DFT results

When tetragonal NbSbTi (I4/mmm) is calculated with GGA-PBEsol, the second-order elastic constant C33 is 274.7 GPa, the second-order elastic constant C44 is 31.15 GPa and the polycrystalline Poisson's ratio ν (Hill average) is 0.392. When YCu3AgZn2 (Fmm2) is calculated with AM05, the computed Eg is 0.00 eV. When cubic Cu3Ti (Fm-3m) is calculated with HSE, the computed Eg is 0.00 eV. When In3GaP3As (Amm2) (+3% biaxial strain in the (001) plane, other dimensions held) is calculated with DD-r²SCANH, the computed minimum direct band gap is 0.872 eV. When HfRuI6 (P-31m) (+1.5% biaxial strain in the (0001) plane, other dimensions held) is calculated with HISS, the computed minimum direct band gap is 3.310 eV. When orthorhombic AgAlNi (Cmcm) (fixed NiCuAl cell) is calculated with PBEsol+SOC, the average DOS within approximately ±0.2 eV of the Fermi level is 0.267 states/eV per atom. When rhombohedral Se5Sn7Te2 (R-3m) is calculated with GGA-PBEsol, the lowest Γ-point phonon frequency excluding acoustic modes (imaginary reported as negative) is 26.70 1/cm. When tetragonal CuSb3Zr2 (P-4m2) is calculated with LDA, the ΔEf is -0.53 eV per atom. We ran r²SCAN on ceria (CeO2) (Fm-3m) (-4.5% (110) biaxial strain, out-of-plane dimension fixed) and found that its εs is 21.5. When unstrained CeO2 (cubic, Fm-3m) is measured, the static permittivity is 26. When orthorhombic O3Y2 (Pbcn) (pressurized to 10 GPa) is calculated with r²SCAN, the volume per atom is 13.3 A^3/atom. When O3Y2 (Ia-3) at ambient pressure is measured, the volume is 14.89 Å³/atom (diffraction). When monoclinic PtTa5 (C2/m) (+1.5% (100) biaxial strain, out-of-plane dimension fixed) is calculated with optB88-vdW, the average DOS within approximately ±0.2 eV of the Fermi level is 0.703 states/eV per atom, the ΔE vs. the undeformed cell is 11.60 meV atom⁻¹ and the mean biaxial stress (tension positive) is 6.569 GPa. When Si-III (pressurized to 2 GPa) is calculated with r²SCAN, the Voigt–Reuss–Hill shear modulus is 78.64 GPa, the E_VRH is 187.5 GPa, the second-order elastic constant C11 is 210.3 GPa, the second-order elastic constant C12 is 47.10 GPa, the second-order elastic constant C44 is 76.73 GPa and the polycrystalline Poisson's ratio ν (Hill average) is 0.192. Measurements on Si (Fd-3m) at ambient pressure find a shear modulus of 68.1 GPa (isotropic-solid value) and a Young's modulus of 162 GPa. Measurements on Si (cubic, Fd-3m) at ambient pressure find a Poisson's ratio of 0.28. We ran revTPSS on hexagonal InMgZn (P-62m) and found that its ΔEf is -0.04 eV per atom. We ran HSE12 on tetragonal LuSe8V2Y (I-4) (biaxial ε∥ = +0.75%, (001) plane) and found that its computed minimum direct band gap is 1.159 eV. We ran SCAN+rVV10 on orthorhombic Al2SiTi (Cmcm) and found that its average DOS within approximately ±0.2 eV of the Fermi level is 0.293 states/eV per atom. We ran TPSS on AlLa2Y (P4mm) (remark: doubtful: it includes the strain energy of another functional's geometry) and found that its ΔEf is -0.17 eV per atom.